Computed values

[DFT (PBE)] layered hexagonal AlN: lattice constant a = 3.314 Å, lattice constant c = 4.187 Å, density = 3.418 g/cm³, mean distance to the nearest neighbour = 1.914 Å, shortest distance from N to its first shell of neighbours = 1.914 Å, longest distance from N to its first shell of neighbours = 2.093 Å [experimental value: AlN (point group 6mm, P63mc): density 3.26 g/cm³]
[r2SCAN meta-GGA] monoclinic In5AlSb6 (space group Cm, monoclinic): lattice constant a = 19.97 Å, lattice constant b = 4.593 Å, lattice constant c = 9.189 Å, density = 5.391 g/cm³, mean distance to the nearest neighbour = 2.782 Å, β of the conventional cell = 103.3 °
[DFT (PBEsol)] palmierite-type Sr3V2O8, -1.2% [0001] uniaxial strain: lattice constant a = 5.610 Å, lattice constant c = 19.81 Å, density = 4.547 g/cm³, mean distance to the nearest neighbour = 1.877 Å, shortest distance from V to its first shell of neighbours = 1.691 Å, longest distance from V to its first shell of neighbours = 1.717 Å [experimental value: unstrained Sr3V2O8 (R-3m): a = 5.619, c = 20.105 Å (powder, 295 K, combined X-ray and neutron Rietveld refinement)]
[DFT (PBE)] trigonal PbSiGe2 (space group P3m1, trigonal), -1.5% equibiaxial strain in (0001): lattice constant a = 4.136 Å, lattice constant c = 7.152 Å, density = 5.964 g/cm³, mean distance to the nearest neighbour = 2.503 Å, shortest distance from Pb to its first shell of neighbours = 2.678 Å, longest distance from Pb to its first shell of neighbours = 2.787 Å
[DFT (PBEsol)] orthorhombic GaAl2As3 (space group Imm2, orthorhombic), -3.6% [100] uniaxial strain: lattice constant a = 3.881 Å, lattice constant b = 12.08 Å, lattice constant c = 5.775 Å, density = 4.275 g/cm³, mean distance to the nearest neighbour = 2.437 Å, shortest distance from Ga to its first shell of neighbours = 2.441 Å
[DFT (PBE)] orthorhombic ZnSiN2, +3% [010] uniaxial strain: lattice constant a = 5.233 Å, lattice constant b = 6.499 Å, lattice constant c = 5.045 Å, density = 4.703 g/cm³, mean distance to the nearest neighbour = 1.838 Å, shortest distance from Si to its first shell of neighbours = 1.758 Å [experimental value: ZnSiN2 (Pna21): a = 5.246, b = 6.28, c = 5.022 Å (powder XRD, on the paper's own axes)]
[PBE+D3(BJ)] monoclinic AlB7N8 (space group Cm, monoclinic), P = 2 GPa: lattice constant a = 13.22 Å, lattice constant b = 2.562 Å, lattice constant c = 8.919 Å, density = 2.508 g/cm³, mean distance to the nearest neighbour = 1.459 Å, shortest distance from N to its first shell of neighbours = 1.382 Å
[DFT (PBE)] GeSi4C4Sn (space group P3m1), -0.8% biaxial strain in the (11-20) plane: lattice constant a = 3.291 Å, lattice constant c = 14.07 Å, density = 4.396 g/cm³, mean distance to the nearest neighbour = 1.956 Å, shortest distance from Ge to its first shell of neighbours = 2.297 Å, longest distance from Ge to its first shell of neighbours = 2.398 Å
[r2SCAN meta-GGA] orthorhombic Be2ZnF6 (space group C222, orthorhombic): lattice constant a = 5.000 Å, lattice constant b = 9.361 Å, lattice constant c = 5.711 Å, density = 2.452 g/cm³, mean distance to the nearest neighbour = 1.584 Å, shortest distance from Be to its first shell of neighbours = 1.543 Å
[DFT (PBEsol)] orthorhombic TiRh3Al6 (space group Amm2, orthorhombic), P = 5 GPa: lattice constant a = 4.323 Å, lattice constant b = 4.335 Å, lattice constant c = 14.61 Å, density = 6.289 g/cm³, mean distance to the nearest neighbour = 2.553 Å, mean distance from the Rh site to its 14 nearest neighbours = 2.780 Å
[DFT (PBE)] beta-quartz SiO2, +0.8% equibiaxial strain in (11-20): lattice constant a = 5.128 Å, lattice constant c = 5.633 Å, density = 2.353 g/cm³, mean distance to the nearest neighbour = 1.626 Å, shortest distance from Si to its first shell of neighbours = 1.624 Å, longest distance from Si to its first shell of neighbours = 1.627 Å [experimental value: unstrained SiO2 (high quartz (hexagonal, called α in source), P6222): density 2.533 g/cm³ (high-temperature form); unstrained SiO2 (β-quartz, P6222): a = 5.01, c = 5.47 Å]
[DFT (PBE)] orthorhombic Cd2Sn2S3Te (space group Pmmm, orthorhombic), P = 1 GPa: lattice constant a = 4.061 Å, lattice constant b = 5.913 Å, lattice constant c = 8.125 Å, density = 5.840 g/cm³, mean distance to the nearest neighbour = 2.836 Å, shortest distance from Te to its first shell of neighbours = 2.957 Å